DFT results

## hcp gold, +1.6% (11-20) biaxial strain
EAM (force field) results
remark: without LO-TO splitting
maximum zone-center phonon frequency (no LO-TO splitting): 117 cm⁻¹

## Mg3SbBi (space group P3m1), +0.8% biaxial strain in the (0001) plane
GGA-PBEsol results
lowest zone-center optical phonon frequency (negative if imaginary): 63.15 cm⁻¹

## trigonal LuCuNCl (space group P3m1)
PET-OMat-S (machine-learned potential) results
lowest zone-center optical phonon frequency (negative if imaginary): -83.56 cm⁻¹

## orthorhombic Li8SiGeO8 (space group Amm2)
rigid-ion Morse (force field) results
cell volume per atom: 9.5 A^3/atom

## trigonal InGa3S4 (space group P3m1)
SevenNet-l3i5+D3(BJ) (machine-learned potential) results
C44: 4.19 GPa
Poisson's ratio (Voigt–Reuss–Hill average): 0.327

## InSbSTe2, sheet, using the BiSbSTe2 cell parameters
GGA-PBEsol results
remark: doubtful
VBM depth below vacuum: 4.77 eV

## rhombohedral Au5Sn (space group R32), +1.5% (0001) biaxial strain
GGA-PBEsol results
electronic DOS in a window of about ±0.2 eV centered on the Fermi energy: 0.297 states/eV per atom

## tetragonal Ba2ZrTiO6 (space group P4/mmm), uniaxially strained by +1% along [001]
MACE-MPA-0 (machine-learned potential) results
E(ε) − E(0): 1.027 meV atom⁻¹
axial stress under uniaxial loading (tensile positive): 2.269 GPa

## PdNiGe2 (space group Pmn21)
SevenNet-0 (machine-learned potential) results
lowest zone-center optical phonon frequency (negative if imaginary): 58.66 cm⁻¹

## Cd2ZnTe3 (space group Cmc21)
GGA-PBEsol results
unit-cell edge length a: 4.468 Å
unit cell dimension b: 23.34 Å
c-axis lattice parameter: 7.365 Å
calculated density: 5.820 g/cm^3
average nearest-neighbour interatomic distance: 2.692 Å
shortest Zn–X distance (X in the first shell): 2.626 Å

## GaSc2BN4 (space group P3m1), on the lattice of GaAl2BN4
GGA-PBEsol results
hole effective mass m_h* harmonically averaged over directions: 0.865 m0

## monoclinic H2MnO2 (space group C2/m)
optB86b-vdW+U results
largest on-site spin moment: 4.652 μ_B
experimental value: H2MnO2 (trigonal, P-3m1): ordered moment 4.9 μB (for Mn, 4.2 K)

## trigonal Sn3S4Se2 (space group P-3m1), -0.75% (0001) biaxial strain
PBE+D3(BJ) results
hole effective mass m_h* harmonically averaged over directions: 0.552 m0

## monoclinic Rb12IClBr10 (space group C2/m), at p = 3 GPa
GGA-PBEsol results
remark: doubtful
hole effective mass m_h* harmonically averaged over directions: 1.030 m0

## β-MnAu, +1.5% (111) biaxial strain
GGA-PBE results
electronic DOS in a window of about ±0.4 eV centered on the Fermi energy: 0.586 states/eV per atom
largest on-site spin moment: 3.830 μ_B
E(ε) − E(0): 5.426 meV atom⁻¹
mean in-plane normal stress in the tension-positive convention: 3.435 GPa
experimental value: unstrained MnAu (phase not stated): ordered moment 4.6 μB (for Mn, neutron diffraction)

## In3GaAs4 (space group P-43m)
HSEsol results
theoretical min. direct gap: 0.164 eV
experimental value: In3GaAs4 (alloy, F-43m): band gap 0.57 eV (13 K, photoluminescence)